Computed values

Crystal	Space group	Case	Functional	Remark	Result	measured
alpha-PbO2(100) slab	-	5.1 Å film	PBE	-	electron affinity (EA) 6.7 eV	-
NiPtGe2	Pmc2_1	-	PBEsol	-	DOS within ~0.2 eV of EF 0.303 states/eV per atom	-
Cu2AgNi	P2_1/m	-	r²SCAN+rVV10	-	DOS within ~0.2 eV of EF 0.497 states/eV per atom	-
Al2GaP3	-	(010)-oriented film, about 12 Å thick ({110} on the underlying cubic axes)	PBE+D3	-	calculated Eg 1.3 eV	-
KLaC4	C2	-	PBEsol	-	calculated width of the largest electronic gap close to EF 2.396 eV; calculated HOMO-LUMO energy gap ΔEHL 2.396 eV	-
ordered InSb0.5As0.5	P-4m2	-	PET-OMAD-S (machine-learned potential)	-	Hill shear modulus 21.59 GPa; E_Hill 55.85 GPa; energy of mixing ΔE_mix (reference states: InSb and InAs, both in space group F-43m) 17.16 meV/atom; νH 0.293; longitudinal sound velocity vl (polycrystalline) 3.617 km s⁻¹; polycrystalline transverse sound velocity 1.956 km s⁻¹	-
ordered PbS0.5Se0.5(110) slab	P4/mmm	6.0 Å film	HSE06@PBE	-	calculated Eg 2.1 eV	bulk PbS0.5Se0.5 (alloy, Fm-3m): band gap 0.33 eV (300 K)
CuPt-ordered Ga0.5In0.5As(11-20) slab	R3m	8.3 Å film	r2SCAN	-	calculated direct band gap 1.351 eV	Ga0.5In0.5As (alloy, F-43m): band gap 0.72 eV (polycrystal, 300 K, direct, n = 5e16 to 2.5e18 cm-3, photoconductivity)
ordered Ta0.8Nb0.2C(100) slab	C2/m	9.1 Å film	PBE	-	mean distance to the closest neighbouring atom 2.112 Å; distance between the top and bottom atomic planes of the slab 7.903 Å; minimum atomic pair distance r_min 2.037 Å	-
BiSbSeTe2	-	ultrathin sheet	HSE06	doubtful	electron affinity (EA) 4.8 eV	-
PtMgO2	R-3m	-	PBE	-	average volume per atom 12 Å^3/atom	-
SnInAg(11-20) slab	P3m1	6.8 Å film	PBEsol	doubtful: it includes the strain energy of another functional's geometry	specific surface energy 0.4 J/m²	-
Zn3CdMg2O6(10-10) slab	P31m	5.0 Å film	PET-OMat-S (machine-learned potential)	-	specific surface energy 1.1 J/m²	-
ordered Ge0.5Si0.5O2(001) slab	P-42_1m	16.7 Å film	PBE	-	electron affinity (EA) 5.3 eV	-
CuAuTi2	P4mm	zirconium-on-titanium substitution (ZrTi) (next to 2 Au, 4 Cu and 8 Ti), 6.25% Zr	PBEsol	-	a 3.207 Å; c 5.955 Å; average distance from the dopant site to its 14 nearest neighbors 2.932 Å; ΔV/V (per-atom volumes) 1.316 %	-
rocksalt BaTe	-	neutral tellurium monovacancy (VTe), 32-atom cell, Te-rich	MACE-MPA-0 (machine-learned potential)	-	E_f 3.5 eV	-
PtSnS4	P3m1	-	PBE+D3(BJ)	-	a 3.606 Å; c 21.80 Å	-
cotunnite (PbCl2)	Pnma	-	LAK	-	calculated direct band gap 4.711 eV	band gap 4.86 eV (orthorhombic, 5 K, from n=1 and n=2 excitons, assumed hydrogenic, exciton series)
zincblende InP	F-43m	-	PET-OMat-S (machine-learned potential)	-	average volume per atom 26 Å^3/atom	volume 25.27 Å³/atom (diffraction)
ZnCaRb2Br6	Fm-3m	-	PBE	doubtful	direction-averaged hole mass mh (harmonic mean) 1.254 m_e	-
Pt2NiPdSi4	Pm	-	AM05	-	DOS within ~0.4 eV of EF 0.271 states/eV per atom	-
Ga5PAs2Sb2	Imm2	-	PET-MAD-S 1.6 (machine-learned potential)	-	heat of formation -0.3 eV atom⁻¹	-
TiGeSi	C2/c	-	PBEsol	-	heat of formation -0.6 eV atom⁻¹	-
AlYO3	R32	magnesium-on-aluminum substitution (MgAl), 1 in 8	r²SCAN+D3(BJ)-ATM	-	net spin magnetic moment per cell 1 μ_B; largest local magnetic moment (spin contribution) 0.097 μ_B	-
GeSiN2O	Cc	-	PBEsol	doubtful	mean separation ⟨d⟩ between germanium and its 4 closest neighbors 1.813 Å	-
Ac3In	P63/mmc	neutral Ac vacancy, 24-atom cell	PBEsol	-	DOS within ~0.4 eV of EF 1.140 states/eV per atom	-
Si4H	-	ultrathin sheet, with F for the outermost H	HSE06@PBE	-	electron affinity (EA) 5.4 eV	-
Au2NdSi2(100) slab	I4/mmm	4.3 Å film	PBEsol	not the ground state	specific surface energy 1.2 J/m²	-
InCu3O2	R-3m	(0001) surface, 13.0 Å film	LDA	-	calculated direct band gap 0.320 eV	-
Sc3PO7	R3m	-	LDA	-	heat of formation -3.5 eV atom⁻¹	-
GeSSe	P3m1	ultrathin sheet, 3 layers	r²SCAN+D3(BJ)	-	cleavage energy 0.3 J/m²	-
SnSi3	R3m	(11-20) surface, 10.2 Å film, hydrogen-capped	MACE-MPA-0 (machine-learned potential)	-	surface energy referenced to the bulk and molecular H2 0.058 J/m²	-